| Formula | Space group | System | Theory | Remark | Result | lab value |
|---|---|---|---|---|---|---|
| intermetallic MgScTi | No. 156 | in the MgScZr lattice | DFT (r2SCAN) | - | density of states N(E) averaged over approximately E_F ± 0.2 eV 1.062 states/eV per atom; mean magnitude of the group velocity on the Fermi surface 1.599 10⁵ m/s; unscreened plasma energy averaged over polarisation directions 2.054 eV; ħω_p,ab 2.387 eV; free-carrier plasma energy in the c direction 1.123 eV; ρ_0λ averaged over transport directions 23.71 10⁻¹⁶ Ω m² | - |
| intermetallic NbRuIrCo | No. 47 | - | mBEEF | - | density of states N(E) averaged over approximately E_F ± 0.2 eV 0.704 states/eV per atom; mean magnitude of the group velocity on the Fermi surface 4.449 10⁵ m/s | - |
| Zr2MoAu | P4/mmm | - | HISS | - | density of states N(E) averaged over approximately E_F ± 0.2 eV 0.581 states/eV per atom; mean magnitude of the group velocity on the Fermi surface 4.780 10⁵ m/s | - |
| intermetallic Hf2VMo2 | No. 166 | +3.6% uniaxial strain parallel to [11-20] | DFT-PBEsol | - | density of states N(E) averaged over approximately E_F ± 0.2 eV 1.117 states/eV per atom; E(ε) − E(0) 7.854 meV atom⁻¹; uniaxial tensile stress (negative in compression) 4.033 GPa | - |
| intermetallic LaYAg2 | No. 38 | - | hybrid DFT (HSE06) | - | density of states N(E) averaged over approximately E_F ± 0.2 eV 0.779 states/eV per atom; mean magnitude of the group velocity on the Fermi surface 3.401 10⁵ m/s | - |
| scandium telluride (Sc2Te) | No. 139 | - | DFT (r2SCAN) | - | density of states N(E) averaged over approximately E_F ± 0.2 eV 0.910 states/eV per atom | - |
| sodium molybdenum chloride (NaMoCl6) | No. 148 | - | vdW-DF | - | density of states N(E) averaged over approximately E_F ± 0.2 eV 0.703 states/eV per atom; spin polarization P close to the Fermi level 99.94 %; largest on-site spin moment 0.913 Bohr magnetons | - |
| Ag2CdVTe4 | I-42m | -1% uniaxial strain along [001] | hybrid DFT (HSE06) | - | density of states N(E) averaged over approximately E_F ± 0.2 eV 0.286 states/eV per atom; spin polarization P close to the Fermi level 64.98 %; largest on-site spin moment 2.003 Bohr magnetons; E(ε) − E(0) 0.179 meV atom⁻¹; uniaxial tensile stress (negative in compression) -0.185 GPa | - |
| intermetallic Au2AgSn | No. 6 | in the Au2InSn lattice | HLE17 | - | density of states N(E) averaged over approximately E_F ± 0.2 eV 0.343 states/eV per atom; mean magnitude of the group velocity on the Fermi surface 9.402 10⁵ m/s | - |
| barium lanthanum zinc silicide (BaLaZn2Si2) | No. 164 | biaxially strained by -2% in the (0001) plane | DFT-PBEsol | - | density of states N(E) averaged over approximately E_F ± 0.2 eV 0.635 states/eV per atom; E(ε) − E(0) 9.354 meV atom⁻¹; ⟨σ_∥⟩ (tension positive) -3.262 GPa | - |
| niobium lead carbide (Nb2PbC) | No. 194 | - | WC | - | density of states N(E) averaged over approximately E_F ± 0.2 eV 0.453 states/eV per atom | - |
| fcc Al | - | +3.38% [001]/[110] shear strain | DFT-PBEsol | - | density of states N(E) averaged over approximately E_F ± 0.2 eV 0.386 states/eV per atom; mean magnitude of the group velocity on the Fermi surface 14.71 10⁵ m/s; unscreened plasma energy averaged over polarisation directions 12.39 eV; ρ_0λ averaged over transport directions 5.116 10⁻¹⁶ Ω m²; E(ε) − E(0) 3.017 meV atom⁻¹; shear stress τ 2.025 GPa | unstrained Al (Fm-3m): plasma energy = 15.1 eV (Drude plasma energy), product of resistivity and mean free path = 7.6 10⁻¹⁶ Ω m² (single crystal, by Fuchs' model, residual resistivity against thickness) |
| intermetallic Mg3Cu2In | No. 123 | - | DFT-PBEsol | - | density of states N(E) averaged over approximately E_F ± 0.2 eV 0.307 states/eV per atom; unscreened plasma energy averaged over polarisation directions 7.944 eV; ħω_p,ab 8.193 eV; free-carrier plasma energy in the c direction 7.422 eV; ρ_0λ averaged over transport directions 9.309 10⁻¹⁶ Ω m²; (ρλ)_ab 8.899 10⁻¹⁶ Ω m² | - |
| barium copper arsenide (BaCu4As2) | No. 65 | - | MS-PBEl | - | density of states N(E) averaged over approximately E_F ± 0.2 eV 0.371 states/eV per atom | - |
| CsCl-type MnPd | - | - | hybrid DFT (HSE06) | not the ground state | density of states N(E) averaged over approximately E_F ± 0.2 eV 0.391 states/eV per atom; spin polarization P close to the Fermi level -27.88 %; largest on-site spin moment 4.497 Bohr magnetons | MnPd (P4/mmm): ordered moment = 4.4 μB (for Mn, neutron diffraction) |
| scandium tin telluride (Sc2SnTe4) | No. 65 | - | HSE12 | - | density of states N(E) averaged over approximately E_F ± 0.2 eV 0.209 states/eV per atom | - |